DFT results

formula & space group & case & theory & calculated band-gap energy [eV] & expt. \\
\hline
tetragonal Al2ZnSe4 & #111 & under uniaxial strain of -0.75% in the [110] direction & DFT-HSE06 & 3.04 & unstrained Al2ZnSe4 (I-4): band gap = 3.52 eV (13 K, optical energy gap) \\
LaLuCu2O2S2 & P4mm & - & PBEsol+U & 1.87 & - \\
hexagonal AlGaTi4N2 & #187 & - & DFT-HSE06 & 0.00 & - \\
ZrTiS4 & P-3m1 & -1.5% biaxial strain in the (0001) plane & PBEsol0 & 1.59 & - \\
orthorhombic CdPdYGe2 & #22 & - & DFT-HSE06 & 0.00 & - \\
trigonal AuRu & #164 & - & DFT-PBEsol & 0.00 & - \\
orthorhombic La2CdBaO5 & #71 & - & TPSSh & 2.64 & - \\
rhombohedral Al4C3 & - & sheared by +1.8% between the [0001] and [11-20] axes & PBEsol0 & 2.82 & unstrained Al4C3 (R-3m): band gap = 2.3 eV (single crystal, optical absorption) \\
ZrSn2S3Se3 & P3m1 & - & optB88-vdW & 0.54 & - \\
orthorhombic ZrKF5 & #71 & -1.5% (001) biaxial strain & DFT-HSE06 & 8.32 & - \\
hexagonal WB4 & #194 & - & DFT (LDA) & 0.00 & - \\
cubic Ba4PoTe3 & #221 & +2.4% (001) biaxial strain & TASK & 3.06 & - \\